| formula | symmetry | system | experiment | functional | result |
|---|---|---|---|---|---|
| CoAu2AgSn4 | P2/m, #10 | - | - | PBEsol | net magnetic moment 0.0 μB per atom |
| cubic diamond (carbon) | - | +1.8% shear, axes [110] and [001] | - | r2SCAN | energy relative to the unstrained cell 3.385 meV/atom; shear stress 10.60 GPa |
| Pt3Ir5Si8 | Cm, #8 | - | - | PET-OMat-S (machine-learned potential) | shear modulus (Hill average) 82.80 GPa; Young's modulus (Hill average) 217.9 GPa |
| beta-Ag2Te | P21/c | -0.75% biaxial strain in the (001) plane | Ag2Te (monoclinic beta phase, P21/c): a = 8.162, b = 4.467, c = 8.973 Å (P21/c setting, on the paper's own axes); unstrained Ag2Te (hessite, monoclinic, P21/c): density = 8.4 g/cm³ (specific gravity of mineral) | r2SCAN | lattice constant a 7.942 Å; lattice constant b 4.464 Å; lattice constant c 9.100 Å; density 8.301 g/cm³; mean distance to the nearest neighbour 2.865 Å; shortest distance from Te to its first shell of neighbours 2.871 Å |
| PtTiN2 | R-3m, #166 | - | - | PET-OMat-S (machine-learned potential) | formation energy -0.1 eV per atom |
| MnZnSn2O6 | R3, #146 | - | - | PBE | largest spin moment on one atom 4.441 μB |
| Ca3AsPO8 | R3m, #160 | - | - | SevenNet-0 (machine-learned potential) | volume 12 Å³ per atom |
| HgBa2Ca2Fe3O8 | P4/mmm, #123 | - | - | PET-OMat-S (machine-learned potential) | shear modulus (Hill average) 32.13 GPa; Young's modulus (Hill average) 83.04 GPa; elastic constant C11 156.8 GPa; elastic constant C12 69.43 GPa; elastic constant C13 21.09 GPa; elastic constant C33 97.26 GPa |
| ordered CaZr0.5Ti0.5O3 | P4/mmm, #123 | at the lattice parameters of Pb2ZrTiO6 | - | PBEsol | shear modulus (Hill average) 87.19 GPa; Young's modulus (Hill average) 218.1 GPa; elastic constant C11 259.7 GPa; elastic constant C12 111.0 GPa; elastic constant C13 70.88 GPa |
| Ti4PtNi3Si4 | Pm | +1.2% biaxial strain in the (001) plane | - | CHGNet 0.3.0 (machine-learned potential) | volume 14 Å³ per atom |
| beta-TiPt | - | - | - | LDA | density of states within about 0.2 eV of the Fermi level 1.332 states/eV per atom; mean Fermi velocity 4.165 10⁵ m/s |
| TaVS5 | P2/m, #10 | at 4 GPa | - | PET-OMAD-S (machine-learned potential) | volume 18 Å³ per atom |
| AuAl | R-3m | - | - | PBEsol | density of states within about 0.2 eV of the Fermi level 0.347 states/eV per atom; mean Fermi velocity 10.42 10⁵ m/s; energy relative to the Cmmm structure -3.26 meV/atom |
| Sr2RuSnO6 | I4/m, #87 | at 2.5 GPa | - | HSE06 | largest spin moment on one atom 1.193 μB |
| Sc4Te2Se | R-3m | - | - | PBEsol | lattice constant a 3.824 Å; lattice constant c 38.99 Å; density 5.187 g/cm³; mean distance to the nearest neighbour 2.810 Å; shortest distance from Sc to its first shell of neighbours 2.680 Å; longest distance from Sc to its first shell of neighbours 3.254 Å |
| MoSeTe | - | free-standing 2D crystal | - | HSE06 | calculated smallest direct gap 1.926 eV |
| hexagonal close-packed lanthanum metal | - | - | - | PBE | lowest optical phonon at the zone centre (negative if imaginary) 32.40 cm⁻¹ |
| TiWO5 | I4mm, #107 | at the lattice parameters of SnWO5 | - | PBE | mean distance to the nearest neighbour 1.897 Å; mean distance from the Ti site to its 5 nearest neighbours 1.965 Å |
| Hf2Zr2C3N | R-3m, #166 | - | - | PBE | density of states within about 0.2 eV of the Fermi level 0.151 states/eV per atom |
| H2SeO4 | P212121 | -0.5% uniaxial strain along [010] | H2SeO4 (P212121): a = 4.623, b = 8.181, c = 8.542 Å (diffraction, on the paper's own axes); unstrained H2SeO4 (P212121): density = 2.9508 g/cm³ (288 K) | r2SCAN+D3(BJ) | lattice constant a 4.568 Å; lattice constant b 8.031 Å; lattice constant c 8.238 Å; density 3.186 g/cm³; mean distance to the nearest neighbour 1.260 Å; shortest distance from O to its first shell of neighbours 1.012 Å |
| ordered Ga0.5Al0.5Sb0.25P0.25As0.5 | Ama2, #40 | - | - | PET-OMat-S (machine-learned potential) | shear modulus (Hill average) 37.39 GPa; Young's modulus (Hill average) 93.18 GPa; highest zone-centre vibration of the computed cell 376.1 cm⁻¹; energy relative to the Fmm2 order 12.20 meV/atom; Poisson's ratio (Hill average) 0.246; Vickers hardness (empirical estimate) 5.645 GPa |
| Sc2Se2Te | R-3m, #166 | - | - | LDA | hole mass (harmonic mean over directions) 0.226 m_e; shear modulus (Hill average) 23.48 GPa; Young's modulus (Hill average) 59.28 GPa; elastic constant C11 98.63 GPa; elastic constant C12 28.48 GPa |
| tungsten disulphide | P6_3/mmc, #194 | - | band gap = 1.4 eV (2H, bulk, indirect) | GW (G0W0@LDA) | calculated band gap 1.4 eV |
| CuBSe2 | Cm, #8 | at 5 GPa | - | PBEsol | volume 16 Å³ per atom |